Calculated properties

Task: estimate the HSE06 result for beta-LiAsSe2.
Answer: calculated direct band gap 1.01 eV
In experiments on it, the optical gap is 1.06 eV (at an unstated temperature).

Q: What does r2SCAN give for EuIr2Si2 (space group P4/nmm)?
A: The crystallographic density Dx is 11.49 g/cc, the energy relative to competing phases is 56 meV/atom, the cohesive energy is 6.15 eV atom⁻¹ and the DOS(EF) is 0.71 per eV per atom.

Task: estimate the HSE06 result for TlTaKrCl6 (space group #216).
Answer: calculated direct band gap 3.91 eV

Task: estimate the r²SCAN+U result for KNiO2 (space group P212121).
Answer: calculated direct band gap 1.85 eV

Q: What does the learned potential PET-MAD, at its own relaxed structure and not DFT's give for HfNb8P (space group #63)?
A: The equilibrium volume predicted by a machine-learned interatomic potential is 17.97 Å³/atom, the MLIP formation energy of the MLIP-relaxed structure is -0.321 eV atom⁻¹ and the energy above hull after MLIP-only relaxation is 20 meV/atom.

Task: estimate the r2SCAN result for Mn2C (space group Pbcn).
Answer: volume 10.5 Å³/atom

Q: What does r2SCAN give for PbGd2Se4 (space group #122)?
A: The maximum on-site magnetic moment is 7.00 μB, the saturation magnetic polarisation Js is 0.00 T and the energy of the lowest non-ferromagnetic order relative to the ferromagnetic state is -3 meV per magnetic atom.

Task: estimate the HSE06 result for RbMgH3 (space group P63/mmc).
Answer: calculated bandgap 3.95 eV

Q: What does r2SCAN give for LiN3 (space group C2/m)?
A: The crystallographic density Dx is 1.90 g/cc and the cohesive energy is 4.15 eV atom⁻¹.
In the lab, LiN3 (C2/m) shows a density of 1.83 g/cm³ (298 K).

Q: What does r2SCAN give for Sc3OsAl3Si2 (space group #189)?
A: The incompressibility is 118 GPa.

Q: What does r²SCAN+D4 give for Ag3BiS3 (space group #161)?
A: The crystallographic density Dx is 6.73 g/cc and the energy relative to competing phases is 19 meV/atom.

Task: estimate the r2SCAN result for CsRbCu2O2 (space group #71).
Answer: crystallographic density Dx 4.51 g/cc and cohesive energy 3.54 eV atom⁻¹

Q: What does r2SCAN give for MnTh2GeO3 (space group P4/nmm)?
A: The formation enthalpy is -2.90 eV atom⁻¹.

Task: estimate the r2SCAN result for Na2Ba2Ir2O9 (space group #15).
Answer: net spin moment 0.00 μB/atom

Task: estimate the r2SCAN result for Th4Ni4Si7 (space group #63).
Answer: maximum on-site magnetic moment 0.08 μB, saturation magnetic polarisation Js 0.02 T and magnitude of the spin polarisation P at the Fermi energy 2 %

Task: estimate the r2SCAN result for Na2Ti3O6 (space group #12).
Answer: volume 11.5 Å³/atom